Calculated properties

crystal	space group	case	method	remark	maximum zone-center phonon frequency (no LO-TO splitting) [cm⁻¹]	lab value
tetragonal Hf$_{2}$V$_{2}$C$_{3}$	I4/mmm	-	PBEsol	without LO-TO splitting	814	-
chalcopyrite-type ZnGeP$_{2}$	-	-1% (110) biaxial strain	SevenNet-0 (machine-learned potential)	without LO-TO splitting	311	unstrained ZnGeP2 (I-42d): highest zone-centre phonon = 399 cm⁻¹ (optical phonon spectroscopy)
tetragonal V$_{3}$Ni$_{2}$	I4/mmm	-1% axial strain in the [001] direction	MEAM (force field)	without LO-TO splitting	402	-
tetragonal ScCo$_{2}$BSi	I4mm	-	HSE06	without LO-TO splitting	536	-
orthorhombic RhNiAl$_{2}$	Cmmm	-	MACE-MPA-0 (machine-learned potential)	without LO-TO splitting	333	-
K2PbSnSb2	P3m1	on the lattice of K2PbSnAs2	r2SCAN	without LO-TO splitting	198	-
CuAu-ordered CuInS$_{2}$	P$\bar{4}$m2	-1.5% (110) biaxial strain	BEEF-vdW	without LO-TO splitting	286	unstrained CuInS2 (I-42d): highest zone-centre phonon = 328 cm⁻¹ (infrared spectroscopy)
trigonal Sn$_{4}$Ge$_{7}$Si	P3m1	-2% (0001) biaxial strain	r2SCAN	without LO-TO splitting	369	-
monoclinic LaY$_{3}$Pd$_{4}$O$_{10}$	Pm	-	r2SCAN	without LO-TO splitting	611	-
tetragonal NbRuCo$_{2}$	P4/mmm	sheared by +4.5% between the [001] and [110] axes	r2SCAN	without LO-TO splitting	254	-
rhombohedral Ca3SiO5	R3m	-1.2% biaxial strain in the (10-10) plane	rigid-ion Morse (force field)	without LO-TO splitting	988	-
Ba2AlTaO6	Fm-3m	on the lattice of Sr2AlTaO6	PBEsol	without LO-TO splitting	850	-
rhombohedral Hf$_{3}$N$_{4}$	R$\bar{3}$m	-	PBEsol	without LO-TO splitting	718	-
trigonal CsNaZrF$_{6}$	P312	-	PBEsol	without LO-TO splitting	562	-
tetragonal LaRu$_{2}$Ga$_{2}$C	P4/mmm	-	PET-OMAD-S (machine-learned potential)	without LO-TO splitting	470	-
NiSiO3	R-3	-1.5% uniaxial strain along [0001]	r2SCAN	without LO-TO splitting	799	-
hexagonal La$_{2}$O$_{3}$	-	-	r2SCAN	without LO-TO splitting	443	highest zone-centre phonon = 408 cm⁻¹ (single crystal, Raman spectroscopy)
SrAg2PbCl6	R-3	-0.75% uniaxial strain along [1-100]	HSE06	without LO-TO splitting	224	-
monoclinic ScBiO$_{3}$	Cc	(001) in-plane biaxial strain of +3%, no out-of-plane cell relaxation	PET-OMAD-S (machine-learned potential)	without LO-TO splitting	611	-
LaMnCo2	R-3m	-	r2SCAN	without LO-TO splitting	268	-
Ta3NbW2Ag2	Pmm2	-	PET-OMat-S (machine-learned potential)	without LO-TO splitting	216	-
Ag2CdSnTe4	I-42m	-	PET-MAD-S 1.6+D3(BJ) (machine-learned potential)	without LO-TO splitting	178	-
cubic Cr$_{2}$Co	Fd$\bar{3}$m	-	r2SCAN	without LO-TO splitting	308	-
trigonal Cd$_{2}$HgZnSe$_{4}$	P3m1	-	Stillinger-Weber (force field)	without LO-TO splitting	312	-
tetragonal MgZr$_{2}$Zn	P4/mmm	-	PBEsol	without LO-TO splitting	316	-
hexagonal diamond Si	P63/mmc	+4.5% shear strain between [1-100] and [0001]	r2SCAN	without LO-TO splitting	514	unstrained Si (4-layer polytype, P63/mmc): highest zone-centre phonon = 516 cm⁻¹ (powder, Raman at room temperature)
orthorhombic Hf$_{2}$ZrGa$_{3}$	Cmmm	+1.5% (001) biaxial strain	r2SCAN	without LO-TO splitting	217	-
TlPF6	R-3	-	PET-MAD-S 1.6 (machine-learned potential)	without LO-TO splitting	789	-
tetragonal Ag$_{2}$Cu$_{2}$TiSe$_{4}$	I$\bar{4}$2m	keeping the Ag$_{2}$Cu$_{2}$TiS$_{4}$ lattice	r2SCAN	without LO-TO splitting	364	-
orthorhombic BeZnSe$_{2}$	Pna2$_{1}$	at p = 3 GPa	r2SCAN	without LO-TO splitting	537	-
orthorhombic TaNb$_{3}$AsN$_{3}$	Pmm2	-	PBEsol	without LO-TO splitting	566	-
trigonal ZrSn$_{2}$S$_{5}$Se	P3m1	-	rVV10	without LO-TO splitting	326	-